Calculated properties

Sr2Ti2Sb2OF2 [I4/mmm], +1.5% biaxial strain in the (001) plane / PET-OMat-S (machine-learned potential) (remark: without LO-TO splitting) / ω_max(Γ): 417 cm⁻¹
Ti2PSn [P63/mmc, no. 194] / PET-MAD-S 1.6 (machine-learned potential) (remark: without LO-TO splitting) / ω_max(Γ): 428 cm⁻¹
VNb2TaN4 [Pmm2, no. 25], under biaxial strain of +1% in the (001) plane / GGA-PBEsol (remark: without LO-TO splitting) / ω_max(Γ): 645 cm⁻¹
NiIrFe4Ge2 [P-4m2, no. 115] / MACE-MPA-0 (machine-learned potential) (remark: doubtful: it relaxed to a cell whose proportions differ from the given one's by over 8%; without LO-TO splitting) / ω_max(Γ): 241 cm⁻¹
NbTaAs2 [Imm2, no. 44] / DFT-LDA (remark: without LO-TO splitting) / ω_max(Γ): 278 cm⁻¹
Ru3MnW2 [P4/mmm, no. 123] / PET-OMat-S (machine-learned potential) (remark: not the ground state; without LO-TO splitting) / ω_max(Γ): 231 cm⁻¹
Ni3Pd3Co [R3m, no. 160] / SevenNet-0 (machine-learned potential) (remark: without LO-TO splitting) / ω_max(Γ): 301 cm⁻¹
ScYLi2Se4 [P2/m, no. 10] / SevenNet-0 (machine-learned potential) (remark: without LO-TO splitting) / ω_max(Γ): 247 cm⁻¹
Os3Pd4 [C2/m] / PET-OMat-S (machine-learned potential) (remark: without LO-TO splitting) / ω_max(Γ): 222 cm⁻¹
GeBi2Sb2Te7 [P-3m1, no. 164] / r²SCAN+rVV10 (remark: without LO-TO splitting) / ω_max(Γ): 170 cm⁻¹
NbRu2Al3 [P4/mmm] / PET-OMat-S (machine-learned potential) (remark: without LO-TO splitting) / ω_max(Γ): 355 cm⁻¹
Co2Y3Si3 [C2/m, no. 12] / MACE-MPA-0 (machine-learned potential) (remark: without LO-TO splitting) / ω_max(Γ): 399 cm⁻¹
MgSn2Sb2 [R-3m] / HSE (remark: without LO-TO splitting) / ω_max(Γ): 175 cm⁻¹
ZnIn4Sb4S [R3m] / PET-OMat-S (machine-learned potential) (remark: without LO-TO splitting) / ω_max(Γ): 274 cm⁻¹
C6N6O3 [P21/c, no. 14], at 4 GPa / rVV10 (remark: without LO-TO splitting) / ω_max(Γ): 2267 cm⁻¹
HgSn2Pb3Se6 [C2/m, no. 12] / PET-MAD-S 1.6 (machine-learned potential) (remark: without LO-TO splitting) / ω_max(Γ): 139 cm⁻¹
GaTlCl6 [C2, no. 5] / PET-MAD-S 1.6+D3(BJ) (machine-learned potential) (remark: without LO-TO splitting) / ω_max(Γ): 285 cm⁻¹
S [P3121] / DFT-LDA (remark: doubtful: it relaxed to a cell whose proportions differ from the given one's by over 8%; without LO-TO splitting) / ω_max(Γ): 437 cm⁻¹; vs experimental value: S (Fddd): highest zone-centre phonon 476.8 cm⁻¹ (vibrational spectroscopy below 20 K)
FeRu6Zn [P4/mmm] / MACE-MPA-0 (machine-learned potential) (remark: without LO-TO splitting) / ω_max(Γ): 206 cm⁻¹
Pd2Ba [P6/mmm, no. 191] / GGA-PBEsol (remark: without LO-TO splitting) / ω_max(Γ): 215 cm⁻¹
HgCd6S7 [R3m, no. 160] / Stillinger-Weber (force field) (remark: without LO-TO splitting) / ω_max(Γ): 382 cm⁻¹
Cu7W [Fm-3m, no. 225] / EAM (force field) (remark: without LO-TO splitting) / ω_max(Γ): 287 cm⁻¹
Zn3Cu2Ir3 [Immm, no. 71] / SevenNet-l3i5 (machine-learned potential) (remark: without LO-TO splitting) / ω_max(Γ): 233 cm⁻¹
Zr3Ca4O10 [I4/mmm, no. 139] / GGA-PBEsol (remark: without LO-TO splitting) / ω_max(Γ): 793 cm⁻¹